Bi2O2S (bismuth oxysulphide) (Pnnm), biaxially strained by +1.5% in the (100) plane by PBEsol -> atomic volume 17.7 Å^3/atom
C10H8Br2Cl2N2Pt (P-1) by optB88-vdW -> atomic volume 12.8 Å^3/atom; vs experiment: volume 13.07 Å³/atom (150 K, diffraction)
Cl6Mo (P-31m), at a pressure of 1 GPa by r2SCAN+D3(BJ) -> atomic volume 23.3 Å^3/atom
BiPS6Sn (R3) by r²SCAN -> atomic volume 22.6 Å^3/atom